DFT results

Calculations on stannite Cu2CdGeSe4 (I-42m) ((001) in-plane biaxial strain of -2.4%) with GGA-PBEsol yield a theoretical band gap of 0.00 eV. Experiment gives unstrained Cu2CdGeSe4 (α, stannite type, I-42m) a band gap of 1.2 eV.
With HSE, we obtain for HgF (P63mc) a theoretical band gap of 0.00 eV.
With GGA-PBEsol, we obtain for Sr2WTeO8 (I-4) a theoretical band gap of 3.05 eV.
With PBE0, we obtain for GaAlPSb (Pmm2) (remark: doubtful: the step to a band edge, which was taken from another method's bands, may not hold here) a theoretical band gap of 1.46 eV.
With WC+SOC, we obtain for sphalerite-type CdTe ((001) in-plane biaxial strain of +0.75%) a theoretical band gap of 0.21 eV. As measured, unstrained CdTe (zincblende, F-43m) has a band gap of 1.56 eV (300 K).
Calculations on Ga2SiO5 (Pnma) with rSCAN yield a theoretical band gap of 3.80 eV.
With GGA-PBE, we obtain for KLiBi2O6 (R3) (on the lattice of KLiNb2O6) a theoretical band gap of 0.35 eV.
Calculations on a sheet of MoSe2 (on the lattice of MoS2) with HSE06@PBE yield a theoretical band gap of 1.84 eV.
Calculations on NiAl3 (R-3m) ((0001) in-plane biaxial strain of +1.5%) with GGA-PBE yield a theoretical band gap of 0.00 eV. In the lab, unstrained NiAl3 (Pnma) shows a band gap of 0 eV (metallic, no gap).
With HSE, we obtain for Li4TiCO6 (C2) ((001) in-plane biaxial strain of -1%) a theoretical band gap of 6.16 eV.
With r²SCAN, we obtain for Sc2TeSe (P3m1) a theoretical band gap of 0.00 eV.
Calculations on LuLaTa2O8 (P2) with r²SCAN yield a theoretical band gap of 4.50 eV.
Calculations on wurtzite ZnO (P63mc) (applied [11-20]–[0001] shear of +1.5%) with GLLB-SC yield a theoretical band gap of 2.38 eV. When unstrained ZnO (P63mc) is measured, the band gap is 3.37 eV (powder, 10 K, photoluminescence).
With HSE, we obtain for SiC (P-6m2) (uniaxial strain ∥ [1-100]: +2%, transverse dimensions constant) a theoretical band gap of 2.41 eV. In experiments on unstrained SiC (8H, P63mc), the band gap is 2.86 eV (indirect, exciton gap).
With DFT-LDA, we obtain for rock salt InTe a theoretical band gap of 0.00 eV. In the lab, InTe (I4/mcm) shows a band gap of 0.22 eV (polycrystal, optical absorption).
With r2SCAN+rVV10, we obtain for rhombohedral CrCl3 (R-3) (uniaxial strain ∥ [11-20]: -2.25%, transverse dimensions constant) a theoretical band gap of 2.41 eV. Experiment gives unstrained CrCl3 (R-3) an optical gap of 1.76 eV (single crystal, low-temperature absorbance).
Calculations on a sheet of HfSnS2Se2 (uniaxial strain of +0.5% parallel to the shortest primitive vector) with HSEsol yield a theoretical band gap of 0.25 eV.
Calculations on SnPtS2Se2 (P2/m) with DFT-LDA yield a theoretical band gap of 0.17 eV.
Calculations on ordered Hf0.5Zr0.5Cl4 (P2) ((001) in-plane biaxial strain of +1.5%, no out-of-plane cell relaxation) with GLLB-SC yield a theoretical band gap of 6.06 eV.
Calculations on K2NiF4-type K2MnF4 (under uniaxial strain of -0.75% in the [110] direction) with PBEsol+U yield a theoretical band gap of 3.57 eV.
With r²SCAN, we obtain for 2H-WTe2 ((0001) in-plane biaxial strain of -3%) a theoretical band gap of 0.76 eV. In the lab, WTe2 (6-layer polytype, Pmn21) shows a band gap of 0.03 eV (film, doped, 2 layers, 10 K, ARPES).
With GW (G0W0 from PBEsol), we obtain for wurtzite GaN (P63mc) ((0001) in-plane biaxial strain of +2%, no out-of-plane cell relaxation) a theoretical band gap of 2.77 eV. As measured, unstrained GaN (P63mc) has a band gap of 3.5 eV (bulk).
Calculations on ScHfCu2 (P4/mmm) (uniaxial strain ∥ [100]: +1%, transverse dimensions constant) with GGA-PBEsol yield a theoretical band gap of 0.00 eV.
With GGA-PBEsol, we obtain for ordered Cd0.5Zn0.5O (P3m1) (under uniaxial strain of +1.5% in the [0001] direction) a theoretical band gap of 0.00 eV.